With rVV10, we obtain for Sr$_2$SnGeF$_8$ (P4mm) a hole mass (harmonic mean over directions) of 5.335 m_e.
Calculations on ordered Si$_{0.5}$Ge$_{0.5}$ (Cm) with GFN1-xTB (tight binding) (remark: doubtful: the gap is so narrow that the bands may be inverted) yield a hole mass (harmonic mean over directions) of 0.174 m_e.
With rVV10, we obtain for ZrPtS$_4$ (C2/m) (uniaxial [001] strain of +1.6%) a hole mass (harmonic mean over directions) of 0.802 m_e, an energy relative to the unstrained cell of 1.206 meV/atom and a uniaxial stress, positive in tension of 1.187 GPa.
Calculations on α-quartz SiO$_2$ (P3$_2$21) (at a pressure of 3 GPa) with PBE (remark: doubtful) yield a hole mass (harmonic mean over directions) of 3.308 m_e.
With GLLB-SC, we obtain for Ag6BiSbSe6 (R3) a hole mass (harmonic mean over directions) of 0.499 m_e.
With PBE, we obtain for FeSi-type RuSi (remark: doubtful: the gap is so narrow that the bands may be inverted) a hole mass (harmonic mean over directions) of 1.368 m_e.
With PBE, we obtain for a sheet of WSeS (+2.25% uniaxial strain along a shortest lattice vector) a hole mass (harmonic mean over directions) of 0.428 m_e, an energy relative to the unstrained cell of 5.650 meV/atom and a uniaxial stress, positive in tension of 2.649 N/m.
Calculations on cubic CsPbBr$_3$ with PBEsol+D3 yield a hole mass (harmonic mean over directions) of 0.113 m_e, a shear modulus (Hill average) of 11.81 GPa, a Young's modulus (Hill average) of 30.80 GPa, an elastic constant C11 of 61.43 GPa and an elastic constant C12 of 8.54 GPa. Measurements on CsPbBr3 (Pnma) find a hole mass of 0.26 m_e (angle-resolved photoelectron spectroscopy) and a Young's modulus of 15.8 GPa.
Calculations on a two-dimensional (2D) nanosheet of HfSe$_2$ with PW91 yield a hole mass (harmonic mean over directions) of 0.183 m_e.
With r²SCAN, we obtain for TiSiO$_4$ (F$\bar{4}$3m) (shear strain of +1.2% between the [110] and [001] directions) (remark: doubtful) a hole mass (harmonic mean over directions) of 1.661 m_e.
With LDA, we obtain for half-Heusler ZrCoAs a hole mass (harmonic mean over directions) of 1.175 m_e, a shear modulus (Hill average) of 94.63 GPa, a Young's modulus (Hill average) of 241.4 GPa, an elastic constant C11 of 319.6 GPa and an elastic constant C12 of 108.9 GPa.
Calculations on ordered WS$_{1.5}$Se$_{0.5}$ (P3m1) with GFN1-xTB (tight binding) yield a hole mass (harmonic mean over directions) of 0.714 m_e.
Calculations on VF$_2$ (P4$_2$/mnm) (+0.5% isotropic strain within the (001) plane) with PBE+U yield a hole mass (harmonic mean over directions) of 3.079 m_e, a largest spin moment on one atom of 2.792 μB, an energy relative to the unstrained cell of 0.284 meV/atom and a mean in-plane stress, positive in tension of 0.701 GPa.
With r²SCAN, we obtain for tetragonal SrHfO$_3$ (I4/mcm) (remark: doubtful) a hole mass (harmonic mean over directions) of 2.471 m_e.
Calculations on Y2ScTaO7 (Cmmm) (on the lattice of La2ScTaO7) with PBE yield a hole mass (harmonic mean over directions) of 1.615 m_e.
With PBEsol, we obtain for AlB$_3$N$_2$P$_2$ (R3m) (at a pressure of 6 GPa) a hole mass (harmonic mean over directions) of 0.410 m_e.
Calculations on PbSnP2 (P3m1) with RPBE+D3 yield a hole mass (harmonic mean over directions) of 0.480 m_e.
With PBE, we obtain for Ni$_2$HfSnO$_6$ (R3) (remark: doubtful) a hole mass (harmonic mean over directions) of 7.468 m_e.
Calculations on InScGaAlS$_6$ (R3) with SCAN (remark: doubtful) yield a hole mass (harmonic mean over directions) of 0.982 m_e.
Calculations on YTeCl (P63mc) with PBE+D3(BJ) yield a hole mass (harmonic mean over directions) of 0.834 m_e, a shear modulus (Hill average) of 11.55 GPa, a Young's modulus (Hill average) of 29.37 GPa, an elastic constant C11 of 63.73 GPa and an elastic constant C12 of 20.66 GPa.
With LDA, we obtain for CuAlCl$_2$Br$_2$ (Cm) (uniaxially strained by +2% along [010], zero transverse strain) (remark: doubtful) a hole mass (harmonic mean over directions) of 2.479 m_e.
Calculations on 4H-ZnS (P63mc) (+3% biaxial strain in the (0001) plane, other dimensions held) with r²SCAN yield a hole mass (harmonic mean over directions) of 0.441 m_e and a mean in-plane stress, positive in tension of 5.045 GPa. In experiments on unstrained ZnS (phase not stated), the hole mass is 0.58 m_e (300 K, zincblende and wurtzite not distinguished).
Calculations on KBiTi$_2$O$_6$ (P4/mmm) (at a pressure of 5 GPa) with r²SCAN (remark: doubtful) yield a hole mass (harmonic mean over directions) of 1.512 m_e.
With optB88-vdW, we obtain for B-Ta2O5 (C2/c) a hole mass (harmonic mean over directions) of 3.534 m_e.